| compound | symmetry | theory | remark | result | observed |
|---|---|---|---|---|---|
| nickelphosphide (Ni3P) | - | r2SCAN | - | Ni spin moment 0.00 Bohr magnetons | - |
| Ni12Yb2P7 | P-6 | PBEsol | - | Ni spin moment 0.00 Bohr magnetons | - |
| Ni31Si12 | P321 | PBEsol | - | Ni spin moment 0.00 Bohr magnetons | - |
| inverse spinel Fe2NiO4 | Imma | revPBE+D3 | D3 may have made this false | Ni spin moment 1.40 Bohr magnetons; Fe spin moment 3.55 Bohr magnetons | Fe2NiO4 (inverse spinel, Fd-3m): ordered moment = 2.22 μB (for Ni, octahedral B site, neutron diffraction), ordered moment = 4.73 μB (for Fe, octahedral B site, neutron diffraction) |
| gamma-Ni2SiO4 | - | revPBE+D3 | D3 may have made this false | Ni spin moment 1.56 Bohr magnetons | Ni2SiO4 (Pnma): ordered moment = 2.08 μB (for Ni, 2 K, neutron powder diffraction) |
| rutile-type NiF2 | - | r²SCAN0 | - | Ni spin moment 1.78 Bohr magnetons | ordered moment = 2 μB (rutile, for Ni) |
| olivine-type NiLiPO4 | - | optB86b-vdW | - | Ni spin moment 1.54 Bohr magnetons | ordered moment = 2.2 μB (for Ni, give or take 0.2, at 5 K, by neutron diffraction, on a single crystal) |
| spinel Ni3S4 | - | r2SCAN | - | Ni spin moment 0.47 Bohr magnetons | - |